DFT results

ordered SnS$_{0.75}$Se$_{0.25}$ (Imm2) (on the lattice of Pb4S3Se) was studied in DFT (LDA), where its hole effective mass m$_{h}$* harmonically averaged over directions equals 0.146 m0.

ordered Sn$_{0.2}$Si$_{0.8}$C (I$\bar{4}$m2) was studied in GFN1-xTB (tight binding), where its bulk modulus equals 196 GPa.

Within PET-OMat-S (machine-learned potential), wurtzite gallium arsenide is found to have an average volume per atom of 23.8 Å³/atom. In experiments on GaAs (F-43m), the volume is 22.59 Å³/atom (diffraction).

indium telluride (In$_{4}$Te) (P$\bar{4}$2$_{1}$c) was studied in DFT-PBEsol, where its average volume per atom equals 27.3 Å³/atom.

cobalt monosilicide (P6$_{3}$/mmc) (started as wurtzite) was studied in DFT-PBE, where its average volume per atom equals 15.0 Å³/atom.

monoclinic indium monoselenide was studied in PET-OMat-S+D3(BJ) (machine-learned potential), where its Hill shear modulus equals 11.93 GPa, its Hill Young's modulus E$_{H}$ equals 31.10 GPa and its VRH Poisson's ratio equals 0.304.

FeBC (P6$_{3}$mc) (on the lattice of OsBC) was studied in DFT-PBEsol, where its net magnetic moment μ equals 0.96 Bohr magnetons per atom.

Within WC, the Ni-Ag-Cu-Al compound NiAgCuAl (F$\bar{4}$3m) is found to have a N(E) within ~0.2 eV of E$_{F}$ of 0.439 states/eV per atom and a ⟨v$_{F}$⟩ of 7.865 10⁵ m/s.

Within DFT-PBEsol, the Mn-Fe compound MnFe$_{3}$ (Cmmm) (remark: doubtful) is found to have an average volume per atom of 10.0 Å³/atom.

Within WC, zirconium cobalt germanide (ZrCo$_{6}$Ge$_{6}$) (P6/mmm) (-1.6% biaxial strain in the (11-20) plane) is found to have a calculated band gap of 0.00 eV.

Within DFT (LDA), aluminum indium nitride (Al$_{5}$InN$_{6}$) (P$\bar{3}$m1) (+3.6% shear strain between [1-100] and [0001]) is found to have an elastic strain energy of 6.128 meV per atom and a τ$_{shear}$ of 6.219 GPa.

413 MAX phase Ti$_{4}$AlN$_{3}$ (-1.2% uniaxial strain along [11-20]) was studied in GFN1-xTB (tight binding), where its elastic strain energy equals 1.145 meV per atom and its stress along the uniaxial loading direction (positive for tension) equals -3.154 GPa.

Within DFT-r2SCAN, ordered Sn$_{0.25}$Si$_{0.75}$ (P3m1) (+3.6% uniaxial strain along [1-100], other dimensions held) is found to have a mean NN distance of 2.440 Å, a smallest first-neighbour distance of tin of 2.551 Å and a maximum first-shell bond length around tin of 2.623 Å.

kotulskite (PdTe) (P63/mmc) was studied in DFT-r2SCAN, where its N(E) within ~0.2 eV of E$_{F}$ equals 0.492 states/eV per atom and its ⟨v$_{F}$⟩ equals 5.900 10⁵ m/s.

Within DFT-PBEsol, Hf3ZrO8 (P-42m) (+2% biaxial strain in the (001) plane, other dimensions held) is found to have a mean NN distance of 2.073 Å, a smallest first-neighbour distance of hafnium of 2.062 Å and a maximum first-shell bond length around hafnium of 2.077 Å.

AlB$_{7}$P$_{8}$ (Pmm2) was studied in r2SCAN+D3(BJ), where its average electron effective mass equals 0.33 m0.

HfO2 (P42/nmc) was studied in DFT-HSE06, where its calculated band gap equals 6.30 eV. Experiment gives HfO2 (P21/c) a band gap of 5.9 eV.

Within DFT-PBEsol, lutetium pyrosilicate (P2$_{1}$/m) is found to have a Hill shear modulus of 66.77 GPa, a Hill Young's modulus E$_{H}$ of 168.4 GPa, a VRH Poisson's ratio of 0.261, a longitudinal sound velocity v$_{l}$ (polycrystalline) of 5.684 km/s and a v$_{t}$ (polycrystal) of 3.231 km/s. In experiments on Lu2Si2O7 (beta (type C), C2/m), the Young's modulus is 198 GPa (ceramic, 300 K, nanoindentation).

potassium sodium copper chloride (K$_{3}$NaCuCl$_{6}$) (R$\bar{3}$m) was studied in PET-OMat-S (machine-learned potential), where its average volume per atom equals 29.5 Å³/atom.

Within rev-vdW-DF2, WMoS$_{2}$Se$_{2}$ (P$\bar{6}$m2) (+2.4% biaxial strain in the (0001) plane) is found to have an average volume per atom of 20.1 Å³/atom.

mercury indium gallium telluride (HgInGaTe$_{4}$) (I$\bar{4}$) was studied in PET-OMAD-S (machine-learned potential), where its Hill shear modulus equals 13.50 GPa, its Hill Young's modulus E$_{H}$ equals 34.43 GPa, its C11 equals 35.89 GPa, its C12 equals 14.68 GPa, its C13 equals 23.05 GPa and its C33 equals 40.82 GPa.

bismuth gallium nitride (BiGa$_{2}$N$_{3}$) (P3m1) was studied in DFT (LDA) (remark: without LO-TO splitting), where its maximum zone-center phonon frequency (no LO-TO splitting) equals 682 cm⁻¹.

Within DFT-r2SCAN, zirconium tungsten nitride (ZrW$_{5}$N$_{6}$) (C2/m) (remark: doubtful: it includes the strain energy of another functional's geometry) is found to have a formation enthalpy of -0.28 eV atom⁻¹.

CoZnV4O8 (I-4) was studied in DFT-r2SCAN, where its max. atomic spin moment m$_{s}$ equals 2.560 μ_B.

Within DFT-PBEsol, antiperovskite Fe$_{3}$GaN (spins ferromagnetic) is found to have a net magnetic moment μ of 1.01 Bohr magnetons per atom.

Within MACE-MPA-0 (machine-learned potential), calcium cadmium zinc oxide (Ca$_{2}$CdZnO$_{4}$) (Pmm2) (remark: without LO-TO splitting) is found to have a maximum zone-center phonon frequency (no LO-TO splitting) of 478 cm⁻¹.

Within DFT-r2SCAN, B3 silver bromide (remark: doubtful) is found to have a v$_{t}$ (polycrystal) of 0.684 km/s and a Θ$_{D}$ (elastic) of 74.44 K. In the lab, AgBr (Fm-3m) shows a Debye temperature of 150 K.

Within DFT-PBEsol, cubic double perovskite barium magnesium tungstate (-0.8% biaxial strain in the (001) plane) is found to have a calculated band gap of 2.83 eV.

Within DFT-r2SCAN, zirconium tin oxide (Zr$_{3}$SnO$_{8}$) (Immm) is found to have an average volume per atom of 12.7 Å³/atom.

molybdenum tantalum oxide (MoTa$_{3}$O$_{8}$) (Cm) (at 6 GPa) was studied in DFT (LDA), where its average volume per atom equals 12.5 Å³/atom.

Within DFT-PBEsol, the Au-In compound AuIn$_{2}$ (P$\bar{3}$m1) is found to have a density of 10.46 g/cm³, a mean NN distance of 2.813 Å, a cell length a of 3.518 Å, a c-axis length of 6.320 Å and an Au-site bond length averaged over the 6 nearest neighbours of 2.813 Å. Measurements on AuIn2 (Fm-3m) find a density of 10.3 g/cm³.

Within SevenNet-l3i5 (machine-learned potential), zirconium titanium nitride (ZrTi$_{5}$N$_{6}$) (C2/m) (+2% biaxial strain in the (001) plane) is found to have an average volume per atom of 10.3 Å³/atom.